compound  symmetry  system  functional  result  lab value
rhombohedral bismuth(III) telluride  -  atomically thin sheet, number of layers: 2  r2SCAN+D3(BJ)  calculated energy band gap 0.9 eV  Bi2Te3 (R-3m): band gap = 0.5 eV (film, 1 layer, In situ ARPES)
trigonal PdNi2 (11-20)  P-3m1  6.6 Å thin film  GGA-PBE  surface energy σ 1.8 J m-2  -
MnP-type platinum silicide  -  point defect Sn_Si, dopant: Sn, 6.25%  GGA-PBEsol  D(E) averaged from about 0.4 eV below to about 0.4 eV above E_F 0.241 states/eV per atom  -
trigonal GeSi2C2Sn  P3m1  -  PET-OMat-S (machine-learned potential)  bulk modulus B 109 GPa  -
B20 ruthenium monosilicide (001)  -  11.7 Å thin film  PET-OMat-S (machine-learned potential)  surface energy σ 2.1 J m-2  -
rhombohedral cadmium(II) chloride  R-3m  -  PET-OMat-S+D3(BJ) (machine-learned potential)  formation energy per atom -1.3 eV per atom  formation enthalpy = -391.5 kJ/mol, or -1.353 eV/atom (C19, 298.15 K)
orthorhombic TiMo2  Fmmm  -  PET-OMAD-S (machine-learned potential)  formation energy per atom -0.1 eV per atom  -
monoclinic TiMoPt2Ni2  Cm  -  GGA-PBEsol  length of lattice vector a 8.853 Å; unit cell dimension b 2.733 Å; cell parameter along the c axis 7.327 Å; mass per unit volume 13.40 g/cm^3; mean nearest-neighbour (NN) spacing 2.621 Å; β angle of the conventional unit cell 114.4 deg  -